Task: estimate the GGA-PBE result for the neutral In self-interstitial in In₃P₂As in P3m1 (supercell size: 24 atoms, reference: pure elements) (remark: doubtful).
Answer: formation energy 2.84 eV

Q: What does GGA-PBE give for ilmenite-type lithium niobate?
A: The bulk modulus is 82 GPa.
Experiment gives LiNbO3 (trigonal, R3c) a bulk modulus of 114.9 GPa (single crystal, 293 K, Hill average of single-crystal constants, adiabatic, resonance).

Q: What does PET-MAD-S 1.6 (machine-learned potential) give for Sn₃GeF₈ in C2?
A: The formation energy is -2.35 eV per atom.

Task: estimate the PET-MAD-S 1.6 (machine-learned potential) result for diamond-cubic germanium in Fd3̄m.
Answer: volume 23.0 Å³ per atom
Experimentally, Ge (Fd-3m) has a volume of 22.64 Å³/atom (298 K, diffraction).

Q: What does optB88-vdW give for a two-dimensional (2D) nanosheet of TiSnS₂Se₂ in C2/m (number of layers: 2)?
A: The density of states within about 0.2 eV of the Fermi level is 0.246 states/eV per atom.

Task: estimate the MS2 result for a two-dimensional (2D) nanosheet of Ga₃Te₂Se in C2/m (1 monolayer).
Answer: electron affinity 3.61 eV

Q: What does PET-OMat-S (machine-learned potential) give for the (10-10) surface of wurtzite CdS in P63mc (18.1 Å film)?
A: The surface energy is 0.32 J/m².

Q: What does GGA-PBEsol give for the NbSi₃C₄(112̄0) surface in P3m1 (6.3 Å thick film)?
A: The surface energy is 2.30 J/m².